Simulation summary

When the zinc gallium selenide Zn3Ga2Se6 [C2] (temperature: 300, grain: 20) is calculated with r²SCAN, the lattice thermal conductivity along c at 300 K by the Boltzmann equation in r2SCAN is 7.41 W/(m K).
When Cd2Si2SbAs3 [C2] is calculated with HSE06, the volume is 25.4 Å³ per atom.
We ran r2SCAN's bands fitted to HSE06's (with spin-orbit coupling) on the bismuth indium sulfide BiInS3 [Pnma] (temperature: 600, bands: hse06, carriers: electrons, doping: 19) and found that its band gap of the bands used, in HSE06 with spin-orbit coupling is 1.83 eV.
We ran r²SCAN on Mg2SnSiAs4 [I-4] and found that its lattice thermal conductivity along a at 300 K by the Boltzmann equation in r2SCAN is 14.23 W/(m K), its lattice thermal conductivity along b at 300 K by the Boltzmann equation in r2SCAN is 14.23 W/(m K), its lattice thermal conductivity along c at 300 K by the Boltzmann equation in r2SCAN is 14.31 W/(m K), its free path beyond which half of the heat is carried at 300 K by the Boltzmann equation in r2SCAN is 223.1 nm, its mean lattice thermal conductivity with one isotope of each element at 300 K by the Boltzmann equation in r2SCAN is 14.56 W/(m K) and its share of the heat-carrying phonons' scattering that is by four-phonon collisions at 300 K by the Boltzmann equation in r2SCAN is 8.7 %.
When the (011) surface of BaAl2Se2S2 [Cccm] is calculated with r2SCAN+rVV10, the surface energy is 0.37 J/m².
We ran r2SCAN+U on CaNiAs2O7 [P21/c] and found that its formation energy is -1.88 eV per atom.
When the cobalt aluminum boride Co3Al2B2 [Cmmm] is calculated with r2SCAN, quasi-harmonic to first order, the mean linear thermal expansion at 300 K by r2SCAN is 9.4 10⁻⁶/K, the mean linear thermal expansion from 300 to 1000 K by r2SCAN is 10.8 10⁻⁶/K, the mean Grüneisen parameter at 300 K by r2SCAN is 1.64 and the thermal pressure coefficient at 300 K by r2SCAN is 5.56 MPa/K.
When chalcopyrite ZnSiAs2 (temperature: 600, bands: hse06, carriers: holes, doping: 19) is calculated with phonons at Γ and the response to a field (r2SCAN), the static permittivity, as AMSET was given it is 12.6 and the polar phonon's effective energy is 35 meV.
We ran r2SCAN+DMFT at 600 K, paramagnetic, with an assumed rate for phonons on the indium iridium oxide InIrO4 [P21/c] (remark: with mostly assumed scattering) and found that its resistivity at 600 K by DMFT is 155 μΩ cm.
When the aluminum vanadium oxide AlVO4 [P-1] is calculated with HSE06, the calculated least direct gap is 4.76 eV.
When the (20-1) face of hafnium zirconium oxide Hf3ZrO [Cm] is calculated with r²SCAN, the surface energy is 2.08 J/m².
We ran r2SCAN, for the best-conducting or the mean polarisation on Heusler Co2MnSb [Fm-3m] and found that its energy of the lowest plasmon for the best-conducting or the mean polarisation is 1.26 eV.
When the bismuth iridium oxide Bi6IrO12 [R-3] is calculated with PBEsol, the calculated least direct gap is 0.22 eV and the calculated band gap with spin-orbit coupling is 0.11 eV.
We ran strained cells' stresses (r2SCAN+rVV10) on the potassium palladium selenide K2Pd3Se4 [Fddd] and found that its longitudinal modulus, as AMSET was given it is 42 GPa.
We ran r2SCAN+rVV10 on Cu2HgGeSeS3 [Cm] and found that its formation energy is -0.35 eV per atom.
We ran r²SCAN on ScZr4Te8 [C2/m] and found that its formation energy is -1.15 eV per atom.
We ran r2SCAN+U on CoAl2O4 [Fd-3m] and found that its net magnetic moment is 0.00 μB per atom.
We ran r2SCAN+rVV10 on Pd3Ge4 [R-3m] and found that its width of the hyperbolic range of photon energy is 0.00 eV, its chroma C* is 1, its lightness L* is 81, its redness a* is 1, its yellowness b* is -1 and its least plasma energy over polarisations is 5.34 eV.
We ran r2SCAN+rVV10 on the mercury tin arsenide HgSnAs2 [I-42d] (remark: without scattering by electrons) and found that its lattice thermal conductivity along a at 300 K by the Boltzmann equation in r2SCAN is 0.97 W/(m K), its lattice thermal conductivity along b at 300 K by the Boltzmann equation in r2SCAN is 0.97 W/(m K), its lattice thermal conductivity along c at 300 K by the Boltzmann equation in r2SCAN is 0.96 W/(m K), its mean lattice thermal conductivity with one isotope of each element at 300 K by the Boltzmann equation in r2SCAN is 0.97 W/(m K) and its lattice thermal conductivity in its best direction at 300 K by the Boltzmann equation in r2SCAN is 0.97 W/(m K).
Experimentally, MgSiAs2 (I-42d) has an optical gap of 1.83 eV (at an unstated temperature). We ran HSE06 on chalcopyrite MgSiAs2 [I-42d] and found that its calculated least direct gap is 1.76 eV.
When Mg2ZnS3 [Cc] is calculated with Meep, on r2SCAN with the gap of HSE06, the efficiency of a flat lens's zone at 365 nm is 74.7 %.
As measured, CdZn3Se4 (alloy, F-43m) has a band gap of 2.46 eV (film, 15 K, photoluminescence). When the cadmium zinc selenide CdZn3Se4 [I-42m] is calculated with TASK, the calculated band gap is 2.56 eV.
We ran r2SCAN's bands fitted to HSE06's (with spin-orbit coupling) on β-As2Te3 and found that its band gap of the bands used, in HSE06 with spin-orbit coupling is 0.38 eV.
Experiment gives Yb3PbO (Pm-3m) a volume of 22.94 Å³/atom (diffraction). When Yb3PbO [Pm-3m] is calculated with r²SCAN, the volume is 22.0 Å³ per atom.